[DFT-HSE06] trigonal ScInGa2O6 (scandium indium gallium oxide) (space group P-3m1), -2% equibiaxial strain in (10-10): calculated band gap = 3.91 eV
[SevenNet-l3i5 (machine-learned potential)] tetragonal BaSrIrO4 (barium strontium iridium oxide) (space group I4mm), +1.6% equibiaxial strain in (001): volume per atom = 15.4 Å³ per atom
[DFT-PBE] hexagonal Sr2Pt5Cd5 intermetallic (space group P-6m2): volume per atom = 21.7 Å³ per atom
[r²SCAN+rVV10] Pb3Sn (space group R3m): density of states N(E) averaged over approximately E_F ± 0.2 eV = 0.222 states/eV per atom, average Fermi velocity = 7.708 10⁵ m/s
[DFT-r2SCAN] MgP2TiS6, freestanding sheet (remark: not the ground state): magnetization M = 0.20 μB per atom
[DFT-r2SCAN] hcp Fe (space group P6_3/mmc), +2.25% equibiaxial strain in (10-10) (remark: doubtful): volume per atom = 10.2 Å³ per atom [lab value: unstrained Fe (Im-3m): volume = 11.64 Å³/atom (10 K, diffraction)]
[PBEsol0] rhombohedral ScInO3 (scandium indium oxide) (space group R3c): calculated minimum direct energy gap = 5.105 eV
[DFT-PBE] MoCr3O8 (space group Pm): Mo-site bond length averaged over the 6 nearest neighbours = 1.979 angstrom
[TPSS] orthorhombic Sc3Fe2Si3 (scandium iron silicide) (space group Cmcm), shear strain of +1.12% between the [100] and [010] directions: density of states N(E) averaged over approximately E_F ± 0.4 eV = 0.599 states/eV per atom
[DFT-HSE06] rhombohedral ScIn2GaO6 (scandium indium gallium oxide) (space group R3), +2% equibiaxial strain in (0001): calculated minimum direct energy gap = 3.630 eV
[PET-MAD-S 1.6 (machine-learned potential)] rhombohedral ordered Ga0.5Al1.5O3 (space group R3), -1.5% equibiaxial strain in (11-20): strain energy = 6.090 meV per atom, average in-plane stress (σ_xx + σ_yy)/2 (tensile > 0) = -7.585 GPa
[DFT-PBE] AlInC3N6 (space group R3c): calculated band gap = 2.41 eV
[DFT-PBE] trigonal Au2CuSn3 intermetallic (space group P-3m1), -0.75% uniaxial deformation along [0001]: density of states N(E) averaged over approximately E_F ± 0.4 eV = 0.341 states/eV per atom
[PET-OMAD-S+D3(BJ) (machine-learned potential)] rhombohedral ordered In0.5Ga0.5Se0.5Te0.5 (space group R3m): ΔH_f = -0.34 eV/atom
[DFT-PBEsol] FeB-type TiSi, +1.6% equibiaxial strain in (010): a = 6.555 angstrom, unit-cell parameter b = 3.582 angstrom, c-axis lattice parameter = 5.044 angstrom, density ρ = 4.260 g/cm3, average nearest-neighbor distance ⟨d_NN⟩ = 2.480 angstrom, minimum distance from Si to its nearest neighbors = 2.394 angstrom [lab value: TiSi (Pnma): a = 6.55, b = 3.64, c = 4.99 Å (published cell of synthetic TiSi, on the paper's own axes); unstrained TiSi (orthorhombic, Pnma): density = 4.34 g/cm³ (printed as specific gravity)]
[revTPSS] rhombohedral Mo3Sb2 (molybdenum antimonide) (space group R-3m), 9 GPa: volume per atom = 18.1 Å³ per atom
[PET-MAD-S 1.6 (machine-learned potential)] orthorhombic TiWN2 (titanium tungsten nitride) (space group Pmm2): arithmetic mean of the Voigt and Reuss shear moduli = 218.7 GPa, E_VRH = 522.4 GPa, ν_H = 0.194, longitudinal acoustic velocity (polycrystalline average) = 7.261 km/s, shear sound speed (polycrystalline) = 4.473 km/s, elastic-constant Debye temperature T_D = 685.2 K
[DFT-PBE] Al2AgCu (space group P-6m2): ΔH_f = -0.07 eV/atom
[DFT-PBEsol] RuCoSi2 (space group P4/mmm): frequency of the lowest Γ-point optical mode (negative values denote imaginary frequencies) = 133.8 cm-1
[PBE+D3(BJ)] trigonal ordered Mg0.5Zn0.5O (space group P3m1): volume per atom = 12.0 Å³ per atom
[DFT-PBE] hexagonal WC (tungsten carbide) (space group P6_3mc): density ρ = 12.83 g/cm3, average nearest-neighbor distance ⟨d_NN⟩ = 1.985 angstrom, a = 3.124 angstrom, c-axis lattice parameter = 5.998 angstrom, C-site bond length averaged over the 4 nearest neighbours = 2.048 angstrom [lab value: WC (P-6m2): density = 15.7 g/cm³ (pore-free)]
[SevenNet-0 (machine-learned potential)] orthorhombic ordered PbS0.5Se0.25Te0.25 (space group Pmmm): frequency of the lowest Γ-point optical mode (negative values denote imaginary frequencies) = -71.60 cm-1
[LAK] orthorhombic Ta2NbTiSi4 (tantalum niobium titanium silicide) (space group Pmm2) (remark: doubtful: it includes the strain energy of another functional's geometry): ΔH_f = -0.26 eV/atom
[PET-OMAD-S (machine-learned potential)] hexagonal ordered V3Sn0.5Ge0.5 (space group P-6m2): ΔH_f = -0.13 eV/atom
[PET-OMAD-S (machine-learned potential)] Ga4Al2N5P (space group P3m1) (remark: without LO-TO splitting): highest optical phonon frequency at Γ = 763 cm-1
[DFT-PBEsol] tetragonal GeTaNbO6 (space group P4_2nm): volume per atom = 12.2 Å³ per atom
[DFT (LDA)] trigonal Se (space group P3_121): calculated band gap = 0.38 eV [lab value: band gap = 1.84 eV (gray, helical chains)]
[DFT (LDA)] tetragonal WO3 (space group P4/nmm): calculated minimum direct energy gap = 0.532 eV [lab value: WO3 (P21/c): smallest direct gap = 3.5 eV (direct optical gap, photoelectrochemical)]
[DFT-PBEsol] rhombohedral CoNiAl3 intermetallic (space group R3m), -1% equibiaxial strain in (0001): volume per atom = 13.2 Å³ per atom
[LDA+U] rhombohedral Sb2RuFeO6 (space group R3): density of states N(E) averaged over approximately E_F ± 0.2 eV = 0.490 states/eV per atom, spin polarization around the Fermi energy = 90.52 %, highest spin magnetic moment among all atomic sites = 4.003 μ_B
[DFT-PBEsol] Mg2SnZnO4 (space group I4mm): density ρ = 5.299 g/cm3, average nearest-neighbor distance ⟨d_NN⟩ = 2.073 angstrom, a = 3.075 angstrom, c-axis lattice parameter = 19.66 angstrom, Zn-site bond length averaged over the 4 nearest neighbours = 2.084 angstrom
[PBE+D3(BJ)] orthorhombic AsTaF8 (space group Cmmm) (remark: doubtful: the result may have an error that comes from the set-up or the analysis): electron effective mass m* = 1.84 m0